DFT results

According to r2SCAN, Na<sub>2</sub>Pd<sub>3</sub>O<sub>4</sub> (space group Immm) has an electron effective mass of 2.14 m_e.

According to r2SCAN, RbFeH<sub>3</sub> (space group P6<sub>3</sub>/mmc) (remark: the magnetic order is undecided) has a largest atomic moment of 2.01 μB, a magnetisation of 0.37 T, a size of the spin polarisation at Fermi level of 52 % and a lead of parallel spins over the best other order of 0.0 meV per magnetic atom.

At the r2SCAN level, C15 ThRu<sub>2</sub> shows a width of the hyperbolic range of photon energy of 0.00 eV, a chroma C* of 2, a lightness L* of 81, a redness a* of 1, a yellowness b* of 1 and a least plasma energy over polarisations of 3.01 eV.

Measurements on LaOF (R-3m) find a formation enthalpy of -4.184 eV/atom (powder, 298 K, oxide melt drop solution calorimetry). According to r2SCAN, LaOF (space group P-43m) has a formation energy of -4.14 eV/atom.